Calculated properties

PBEsol gives Na3OCl (space group Pm-3m) an average electron effective mass of 0.35 m_e. PBEsol gives a Hg_Al center (next to 3 As and 1 P) in GaAl2P2As (space group #156) (1 in 8) (remark: doubtful: the moment doesn't fit the electron count, so bands are partly filled on this k-mesh) a net spin magnetisation per cell of 0.549 Bohr magnetons and a largest single-site spin moment (m_max) of 0.074 Bohr magnetons. revPBE gives Fe2CoNi (space group P4/mmm) a magnetization M of 1.99 Bohr magnetons per atom. PBEsol gives a Br_i⁰ center in CsCl-type cesium bromide (32-atom cell) a largest displacement of a host atom of 0.772 Å. PBE gives Ti4Fe5CoGa2 (space group Amm2) (remark: doubtful) a mean density of states in a window of roughly ±0.4 eV centred on EF of 0.833 states/eV per atom, a spin polarization near EF of -3.84 %, a largest single-site spin moment (m_max) of 1.775 Bohr magnetons and a mixing energy relative to Ti2Fe3Ga and Ti2Co3Ga in the P63/mmc structure of 3.920 meV/atom. PBE gives a P_Sb⁰ center in InGaPSb (space group #25) (under -1.6% of biaxial strain in the (001) plane (on the ordered crystal's own axes), 32-atom cell, from the pure elements) a formation energy of -0.52 eV. PBEsol predicts that the L12 Pd3Fe(111) surface (8.8 Å film) has an E_surf of 1.76 J m⁻². PBE predicts that a V_Hf⁰ center in a sheet of HfSTe (under +2% of biaxial strain in its plane, 36-atom cell, from the pure elements) has a formation energy of 4.58 eV. PBEsol gives Cl substituting for B (site 1 of 2) in TaNbB2 (space group Amm2) (25% Cl) a cell parameter a of 3.498 Å, a length of lattice vector b of 3.271 Å, a lattice constant c of 8.548 Å, an average distance from the impurity site to the 2 nearest atoms of 2.392 Å and a lattice volume change on a per-atom basis of 9.509 %. Experiment gives Si2N2O (Cmc21) a formation enthalpy of -888 kJ/mol, or -1.84 eV/atom (powder, 298.15 K, Knudsen-cell mass spectrometry). PBEsol gives Si2N2O (space group Cmc21) (remark: doubtful: it includes the strain energy of another functional's geometry) a ΔHf of -1.77 eV atom⁻¹. LDA gives the HfNb3Ti2C6(100) surface (space group #12) (13.3 Å film) (remark: doubtful: it includes the strain energy of another functional's geometry) an E_surf of 2.03 J m⁻². PBEsol predicts that a V_Te⁰ center (site 2 of 5) in Te5Se7 (space group #1) (36-atom cell) has an average displacement of first-nearest-neighbor atoms away from the defect site of 0.213 Å and a largest displacement of a host atom of 0.602 Å. HSE03 gives a neutral Ge-on-Zn antisite in a sheet of ZnGeCl6 (32-atom cell) an electron affinity of 4.89 eV. PET-OMAD-S (machine-learned potential) predicts that VNbC2 (space group #174) has a ΔHf of -0.05 eV atom⁻¹. In the lab, the (110) surface of Ta (Im-3m) shows a work function of 4.8 eV (bcc, single crystal, (110) face, thermionic emission). MS2 gives the (110) surface of Ta (space group Im-3m) (9.3 Å film) an E_vac − EF of 4.87 eV. r2SCAN gives the Ga3AlPAs3(010) surface (space group #8) (6.0 Å film) an electron affinity of 4.86 eV.